Computed values

LiMoO2 (P-1) by HSE06 => net magnetic moment 0.00 μB/atom
monoclinic Li<sub>3</sub>Ca<sub>4</sub>Zn<sub>5</sub> (No. 6) by r²SCAN => net magnetic moment 0.00 μB/atom
hexagonal actinium(III) bromide (No. 194) by r2SCAN+D4 => formation energy -2.16 eV/atom
SCl3F (I-42m) by r2SCAN+D4 => theoretical least direct gap 3.16 eV
Zn3(SO4)2(TeO3) (P1) by r²SCAN => volume 14.4 Å³/atom
orthorhombic Be<sub>2</sub>MnO<sub>3</sub> (No. 29) by r2SCAN+U+rVV10 => formation energy -2.59 eV/atom
orthorhombic potassium monoferrite (No. 71) by r2SCAN+U => volume 16.6 Å³/atom; vs experiment: KFeO2 (Pbca): volume = 15.55 Å³/atom (diffraction)
monoclinic NaV<sub>2</sub>SiO<sub>6</sub> (No. 5) by r2SCAN+U => net magnetic moment 0.30 μB/atom
cubic Co<sub>7</sub>Al (No. 229), transition: Curie by PBE linear response => Curie-Weiss temperature by linear response 1618 K, magnon bandwidth by linear response 1143 meV
trigonal Mg<sub>5</sub>O<sub>4</sub>F<sub>2</sub> (No. 164) by r2SCAN+rVV10 => theoretical least direct gap 5.77 eV
CeCrOsO6 (P312) by r²SCAN => magnetisation μ0M in r2SCAN 0.00 T
hexagonal Rb3Sb (P63/mmc) by HSE06 => formation energy -0.42 eV/atom